Simulation summary

crystal & space group & case & theory & remark & result & experimental value \\
\hline
CdZn2S3 (cadmium zinc sulfide) & I-4m2 & (100) facet, film thickness 7.9 Å & PBE+U & doubtful: it includes the strain energy of another functional's geometry & surface energy 0.38 J/m2 & - \\
InTe (indium telluride) & P63/mmc & 2D sheet, 1 monolayer & HSE06 hybrid DFT & - & theoretical band gap 2.28 eV & InTe (P63/mmc): band gap = 2.1 eV (film, 1 layer, scanning tunnelling spectroscopy) \\
(11-20)-oriented Ca2NH surface & P-3m1 & film thickness 10.4 Å & HSE06@PBE & - & theoretical band gap 1.73 eV & - \\
AgAsO2 & C2 & (001) surface, 18.9 Å film & DFT (PBEsol) & - & electron affinity 2.94 eV & - \\
HfSn3O8 & Immm & - & r2SCAN meta-GGA & - & formation energy -2.38 eV/atom & - \\
PbSnO2 (lead tin oxide) & R3m & (11-20) facet, film thickness 7.6 Å & r2SCAN meta-GGA & - & theoretical smallest direct gap 1.651 eV & - \\
ScGe2SbS5 & P3m1 & 2D sheet, 2 layers thick & DFT-LDA & - & cleavage energy 0.42 J/m2 & - \\
Mg5ZnAl4N8 (magnesium zinc aluminum nitride) & P1 & - & r2SCAN meta-GGA & - & mean electron effective mass 0.29 m_e & - \\
La & - & thin film exposing the (0001) face, thickness ~9 Å, Y replacing the outermost La atoms & WC & - & work function 2.41 eV & - \\
Ga4Se3S & P3m1 & bromine dopant on a sulfur site (BrS), on 1 of 4 sublattice sites & revPBE+D3(BJ) & doubtful: the moment doesn't fit the electron count, so bands are partly filled on this k-mesh & net spin moment of the cell 0.660 μB; largest spin moment on one atom 0.047 μB & - \\
Cr2MoWN4 (chromium molybdenum tungsten nitride) & Fmm2 & - & PET-OMat-S (machine-learned potential) & - & shear modulus (Hill average) 144.2 GPa; Young's modulus (Hill average) 378.1 GPa; highest zone-centre vibration of the computed cell 648.8 cm⁻¹; energy of mixing from CrWN2 and CrMoN2 in the Pmm2 structure -1.171 meV/atom; Poisson's ratio (Hill average) 0.311; longitudinal speed of sound in a polycrystal 7.299 km/s & - \\
Ga2Al2Se3S3 & P1 & chlorine dopant on a sulfur site (ClS) (next to 2 Al and 1 Ga), x_Cl = 16.7% & optB88-vdW & - & theoretical widest gap near the Fermi level 0.981 eV; theoretical gap between filled and empty levels 0.000 eV & - \\